Crystal  Space group  Case  Functional  Remark  Volume [A^3/atom]  lab value
Al2GaP2As  I4mm  +0.5% biaxial strain in the (110) plane  DFT-PBEsol  -  17.0  -
Ca2AlO4  I4/mmm  -  DFT-r2SCAN  -  11.5  -
intermetallic TiRhCu2  I4/mmm  -1.5% uniaxial strain along [100]  MACE-MPA-0 (machine-learned potential)  -  13.4  -
GaTlSeTe  P-6m2  -  r2SCAN+D3(BJ)  -  30.3  -
intermetallic Pd2Sn3  P-3m1  -  DFT-r2SCAN  -  21.6  -
intermetallic TiNiCo2  P4/mmm  at 7.5 GPa  SCAN  doubtful  11.1  -
AlGaSTeSe  P1  -  DFT-HSE06  -  27.0  -
In3Y4BN8  P3m1  -  DFT-r2SCAN  -  16.0  -
cubic potassium tantalate  -  -1% biaxial strain in the (110) plane  DFT-HSE06  -  12.5  unstrained KTaO3 (Pm-3m): volume = 12.69 Å³/atom (298 K, diffraction)
ordered Hf0.5Ti0.5VSi2  Pmmm  -  r2SCAN+SOC  -  14.3  -
chalcopyrite silver indium selenide  I-42d  +1% biaxial strain in the (110) plane  OFR2  -  27.7  unstrained AgInSe2 (I-42d): volume = 27.27 Å³/atom (diffraction)
ordered Hg0.6Cd0.4Te  R-3m  -  DFT-r2SCAN  -  28.4  -
intermetallic MnFe3Co3  Fmm2  +2.4% uniaxial strain along [010]  DFT-r2SCAN  -  11.8  -
PtCd4  Ccce  -  MS-B86bl  doubtful  24.1  -
HgAsSb  P3m1  -  SevenNet-0+D3(BJ) (machine-learned potential)  -  24.6  -
wurtzite zinc selenide  P6_3mc  -3% uniaxial strain along [11-20]  SOGGA11  -  23.8  unstrained ZnSe (P63mc): volume = 22.39 Å³/atom (diffraction)